Cs2NbVS5 in Cm | r²SCAN (remark: the magnetic order is undecided) | largest atomic moment: 1.37 μB | magnetisation: 0.08 T | size of the spin polarisation at Fermi level: 100 % | lead of parallel spins over the best other order: 1 meV per magnetic atom
Mn₂CrTe₃ in Ibam | r²SCAN | largest atomic moment: 4.31 μB | magnetisation: 0.00 T | lead of parallel spins over the best other order: -97 meV per magnetic atom
Y₄Cu₃WO₁₂ in P2₁2₁2 | r2SCAN+U (remark: the magnetic order is undecided) | largest atomic moment: 0.66 μB | magnetisation: 0.05 T | lead of parallel spins over the best other order: -32 meV per magnetic atom
Bi₂NiHfO₆ in P2₁/m | r2SCAN+U+rVV10 | largest atomic moment: 1.71 μB | magnetisation: 0.00 T | lead of parallel spins over the best other order: -16 meV per magnetic atom
Co2VSi in Fm-3m | r²SCAN | largest atomic moment: 1.20 μB | magnetisation: 0.78 T | size of the spin polarisation at Fermi level: 100 % | lead of parallel spins over the best other order: 100 meV per magnetic atom
La2NiMnO6 in R-3 | r2SCAN+U | largest atomic moment: 2.61 μB | magnetisation: 0.16 T | lead of parallel spins over the best other order: -45.4 meV per magnetic atom; vs measured: La2NiMnO6 (P21/c): saturation moment per atom 0.42 μB (polycrystal, magnetization at 5 K); La2NiMnO6 (double perovskite): ordered moment 3 μB (ceramic, for Mn, neutron diffraction)
VPd₅ in Cmmm | r²SCAN | largest atomic moment: 1.59 μB | magnetisation: 0.00 T | size of the spin polarisation at Fermi level: 0.00 % | lead of parallel spins over the best other order: -15 meV per magnetic atom
Mg₂ScV₃N₆ in C2/m | r²SCAN (remark: the magnetic order is undecided) | largest atomic moment: 0.85 μB | magnetisation: 0.00 T | size of the spin polarisation at Fermi level: 0.00 % | lead of parallel spins over the best other order: -7 meV per magnetic atom
CuV8O20 in P-1 | r²SCAN (remark: the magnetic order is undecided) | largest atomic moment: 0.16 μB | magnetisation: 0.03 T | size of the spin polarisation at Fermi level: 100 % | lead of parallel spins over the best other order: 0.0 meV per magnetic atom
FeGaAl in Cm | r²SCAN | largest atomic moment: 1.98 μB | magnetisation: 0.00 T | size of the spin polarisation at Fermi level: 0.00 % | lead of parallel spins over the best other order: -6 meV per magnetic atom
Ni₂SnRuO₆ in C2 | r2SCAN+U+rVV10 | largest atomic moment: 1.68 μB | magnetisation: 0.00 T | lead of parallel spins over the best other order: -45 meV per magnetic atom
LiV₄O₄F in I4/m | r2SCAN+U | largest atomic moment: 2.15 μB | magnetisation: 0.00 T | lead of parallel spins over the best other order: -267.9 meV per magnetic atom
CsRbCu4F12 in P21 | r2SCAN+rVV10 | largest atomic moment: 1.03 μB | magnetisation: 0.00 T | lead of parallel spins over the best other order: -36 meV per magnetic atom
NiPd₅In₂ in P4/mmm | r²SCAN | largest atomic moment: 0.88 μB | magnetisation: 0.00 T | size of the spin polarisation at Fermi level: 0.00 % | lead of parallel spins over the best other order: -65 meV per magnetic atom
RaRuO₄ in I4₁/amd | r²SCAN | largest atomic moment: 0.79 μB | magnetisation: 0.00 T | lead of parallel spins over the best other order: -17 meV per magnetic atom
BaMnTaN₃ in Pnma | r²SCAN | largest atomic moment: 3.86 μB | magnetisation: 0.00 T | lead of parallel spins over the best other order: -98 meV per magnetic atom